Computed values

Compound & Space group & Case & Method & Remark & Result & experiment \\
\hline
In4Al3P5As2 & No. 160 & under an applied pressure of 4 GPa & HSE06 & - & theoretical band gap 1.70 eV & - \\
C6H2F4O2 & No. 14 & - & r2SCAN+rVV10 & - & theoretical smallest direct gap 3.287 eV & - \\
HfRu3C & No. 221 & under biaxial strain of -0.8% in the (110) plane & OFR2 & - & atomic volume 13.1 Å^3/atom & - \\
GdPt3Ge & No. 99 & - & PET-OMat-S (machine-learned potential) & without LO-TO splitting & highest-frequency Γ mode without LO–TO splitting 293 cm-1 & - \\
Sn5Ge6C & No. 156 & - & PET-OMAD-S (machine-learned potential) & - & lowest optical phonon frequency at Γ (imaginary shown as negative) 23.35 cm-1 & - \\
L10 NiPt & P4/mmm & - & PBEsol & - & density of states within about 0.2 eV of the Fermi energy 1.561 states/eV per atom; average electron speed at the Fermi level 3.094 10⁵ m/s; spin polarization P close to the Fermi level -40.00 %; max. atomic spin moment ms 0.664 Bohr magnetons & Ni0.5Pt0.5 (alloy, Fm-3m): ordered moment 0.28 μB (for Ni, magnetic diffuse neutron scattering) \\
AgInTeS & No. 24 & uniaxially strained by +2% along [100] & r2SCAN & - & atomic volume 29.0 Å^3/atom & - \\
Ta2MoGe2Si4 & C2 & at 6 GPa & rVV10 & - & 589 nm reflectivity 54.08 %; refractive index n (λ = 589 nm) 5.236; k at 589 nm 2.593; refractive index n (λ = 193 nm) 1.828; k at 193 nm 3.625 & - \\